First-principles data

| compound | symmetry | case | lab value | theory | remark | result |
|---|---|---|---|---|---|---|
| Al2PAs | R3m, no. 160 | (0001)-plane biaxial strain: -0.5% | - | DFT (PBEsol) | - | unit-cell edge length a 3.922 Å; lattice constant c 19.37 Å; crystallographic density Dx 3.087 g/cm3; mean nearest-neighbor separation 2.389 Å; shortest Al–neighbor distance in the first coordination shell 2.370 Å; longest Al–neighbour distance in the first coordination sphere 2.455 Å |
| WMoO6 | P2_1/m, no. 11 | - | - | rVV10 | - | calculated bandgap 1.35 eV |
| InTe | R3m | - | - | PBE+D3(BJ) | - | Hill shear modulus 13.51 GPa; VRH Young's modulus 34.06 GPa; E − E(P-6m2) -0.79 meV per atom; Voigt-Reuss-Hill Poisson ratio ν_VRH 0.260 |
| AsSbSeTe2 | Imm2 | - | - | MACE-MPA-0 (machine-learned potential) | - | V/N 28.1 A^3/atom |
| NbWS2Se2 | P3m1, no. 156 | - | - | PBE+D3(BJ) | - | V/N 19.1 A^3/atom |
| LaZn2B | P6_222, no. 180 | - | - | SevenNet-l3i5 (machine-learned potential) | without LO-TO splitting | highest optical phonon frequency at Γ 550 1/cm |
| LiNi3AlO5 | C2/m, no. 12 | - | - | DFT (r2SCAN) | - | largest local spin magnetic moment μ_spin 1.660 μ_B |
| MgSiAs2 | Pna2_1, no. 33 | - | - | DFT-LDA | - | crystallographic density Dx 3.649 g/cm3; mean nearest-neighbor separation 2.398 Å; unit-cell edge length a 6.800 Å; cell length b 8.256 Å; lattice constant c 6.557 Å; average As-site bond length (2 nearest neighbors) 2.349 Å |
| TaSnSe4 | P-3m1, no. 164 | (0001)-plane biaxial strain: -1.5% | - | PBE+D3(BJ) | - | DOS near EF (about ±0.2 eV) 0.315 states/eV per atom; elastic strain energy 5.054 meV per atom; average in-plane normal stress (+ tensile, − compressive) -2.327 GPa |
| ScInAl2N4 | P-42m, no. 111 | - | - | LAK | doubtful: it includes the strain energy of another functional's geometry | formation energy from the elements -1.19 eV per atom |
| TiMo | C2/m, no. 12 | +2.25% axial strain in the [001] direction | - | DFT-LDA | - | calculated bandgap 0.00 eV |
| beta-TiCl3 | - | - | - | DFT (PBE) | doubtful | DOS near EF (about ±0.2 eV) 0.569 states/eV per atom; spin polarization ratio near the Fermi energy 67.49 % |
| GaAl3O6 | R-3, no. 148 | - | - | MACE-MPA-0+D3(BJ) (machine-learned potential) | - | formation energy from the elements -2.89 eV per atom |
| Ge3Si3N8 | Pm, no. 6 | -1.5% axial strain in the [010] direction | - | HSE06@PBE | - | calculated smallest direct gap 4.931 eV |
| Eu6Ru12PdZn4 | Im-3m, no. 229 | - | - | PBE+U | - | largest local spin magnetic moment μ_spin 6.660 μ_B |
| cubic perovskite SrCoO3 | - | FM spin arrangement | - | DFT (PBE) | - | formation energy from the elements -1.67 eV per atom |
| BiVO4 | P2/m, no. 10 | - | BiVO4 (monoclinic scheelite (clinobisvanite), C2/c): highest zone-centre phonon = 826 cm⁻¹ (powder, Raman spectroscopy) | DFT (PBE) | without LO-TO splitting | highest optical phonon frequency at Γ 677 1/cm |
| Hg6TeS2Se3 | C2, no. 5 | - | - | PET-OMAD-S (machine-learned potential) | without LO-TO splitting | highest optical phonon frequency at Γ 253 1/cm |
| WPO5 | Pnma, no. 62 | +1% axial strain in the [010] direction | unstrained WPO5 (Pna21): volume = 13.67 Å³/atom (diffraction) | PET-OMAD-S (machine-learned potential) | - | V/N 14.2 A^3/atom |
| LaLuTa2O8 | C2, no. 5 | (100)-plane biaxial strain: -2.4% | - | DFT (PBE) | - | directional harmonic mean hole mass ⟨1/mh*⟩⁻¹ 2.443 m_0 |
| Ba2CdHgS4 | Pmn2_1, no. 31 | - | - | DFT (PBE) | doubtful: it includes the strain energy of another functional's geometry | formation energy from the elements -1.25 eV per atom |
| LiRuIn2 | Fm-3m, no. 225 | (110)-plane biaxial strain: +3% | unstrained LiRuIn2 (Fm-3m): volume = 16.69 Å³/atom (diffraction) | DFT (PBEsol) | - | V/N 17.2 A^3/atom |
| HfTiB4 | P6/mmm, no. 191 | +2.4% axial strain in the [0001] direction | - | WC | - | V/N 9.2 A^3/atom |
| Y2O3 | P6/mmm, no. 191 | initial structure: P321 | - | DFT (PBE) | - | E − E(P-3m1) 139.2 meV per atom |